DFT-HSE06 predicts that Mg7InSn2 (space group I4/mmm) has a computed bandgap of 0.00 eV.

r2SCAN+SOC predicts that the Sn(Mg) defect in CaMgCu (space group P2_1/c) (1/8 substitution) has a N(E) within ~0.4 eV of EF of 0.504 states/eV per atom.

HSE12s predicts that LaNbO4 (space group I41/a) has a computed minimum direct band gap of 6.215 eV. As measured, LaNbO4 (monoclinic fergusonite, C2/c) has a band gap of 4.35 eV (powder, UV-vis diffuse reflectance).

DFT-r2SCAN predicts that In3Ga3P2Sb2As2 (space group C2) has a mean atomic volume of 26.6 Å3/atom.

DFT-HSE06 gives the Au(Zn) defect (site 2 of 5) in Ca2NiZn7 (space group C222) (1/21 substitution) (remark: doubtful) a N(E) within ~0.4 eV of EF of 0.356 states/eV per atom.

PET-MAD-S 1.6 (machine-learned potential) predicts that Cd2Hg8SeS3Te6 (space group Pm) has a bulk modulus K of 41 GPa.

optB88-vdW gives a thin (11-20)-oriented layer of SrAl (≈9 Å thick, Al → Sn substitution at the outermost Al sites) a work function φ of 3.44 eV.

optB88-vdW gives the (11-20) face of Y2SSeH2 (space group P-3m1) (9.4 Å thick layer) a VBM depth below vacuum of 5.16 eV.

DFT-PBEsol predicts that Cu substituting for Pd (13-fold site) in Pd6Al5 (space group C2/m) (1 in 18) has a substitution energy E_sub of 1.19 eV.

DFT-PBEsol predicts that the (010) face of Th2Al2C3 (space group Pnnm) (17.3 Å thick layer) has a N(E) within ~0.2 eV of EF of 0.246 states/eV per atom.

DFT-r2SCAN predicts that a neutral O vacancy in Y9In3O2 (space group P-3m1) (28-atom cell, from the pure elements) has a formation energy E_f of 6.68 eV.

DFT-r2SCAN predicts that the Ti(Nb) defect in TaNb (space group Fd-3m) (1/16 substitution) has a N(E) within ~0.4 eV of EF of 1.363 states/eV per atom.